DFT results

Co2CrSi (No. 225) by RPBE (remark: without LO-TO splitting) -> highest-frequency Γ mode without LO–TO splitting 295 cm^-1
AlB2-type TaB2 (No. 191) by PBE (remark: without LO-TO splitting) -> highest-frequency Γ mode without LO–TO splitting 802 cm^-1
ordered AlSe0.5S0.5 (No. 187) by LDA (remark: without LO-TO splitting) -> highest-frequency Γ mode without LO–TO splitting 493 cm^-1
CaMgAsI (No. 25) by SevenNet-0 (machine-learned potential) (remark: without LO-TO splitting) -> highest-frequency Γ mode without LO–TO splitting 274 cm^-1
beta-cristobalite SiO2 (No. 122) by PBE (remark: without LO-TO splitting) -> highest-frequency Γ mode without LO–TO splitting 1102 cm^-1 [experiment: SiO2 (rutile (stishovite), P42/mnm): highest zone-centre phonon = 967 cm⁻¹ (Raman scattering)]
Cd3InScO6 (R3m) by SevenNet-l3i5 (machine-learned potential) (remark: without LO-TO splitting) -> highest-frequency Γ mode without LO–TO splitting 561 cm^-1
Li2PdIn (No. 216) by vdW-DF2 (remark: without LO-TO splitting) -> highest-frequency Γ mode without LO–TO splitting 337 cm^-1
GaN, ε_biax = -1.5% in the (11-20) plane by PBEsol (remark: without LO-TO splitting) -> highest-frequency Γ mode without LO–TO splitting 701 cm^-1 [experiment: unstrained GaN (P63mc): highest zone-centre phonon = 692 cm⁻¹ (300 K, inelastic x-ray scattering)]
C (Fd-3m), +1% biaxial strain in the (111) plane by r2SCAN+D3(BJ) (remark: without LO-TO splitting) -> highest-frequency Γ mode without LO–TO splitting 1327 cm^-1 [experiment: unstrained C (diamond, Fd-3m): highest zone-centre phonon = 1331 cm⁻¹ (Raman)]
CdPbSe2 (P-4m2) by MACE-MPA-0 (machine-learned potential) (remark: without LO-TO splitting) -> highest-frequency Γ mode without LO–TO splitting 142 cm^-1
GeSe2, sheet by PBE+D3 (remark: without LO-TO splitting) -> highest-frequency Γ mode without LO–TO splitting 281 cm^-1
TiNbSi2 (Pmmm), +1.5% uniaxial strain along [010] by LDA (remark: without LO-TO splitting) -> highest-frequency Γ mode without LO–TO splitting 403 cm^-1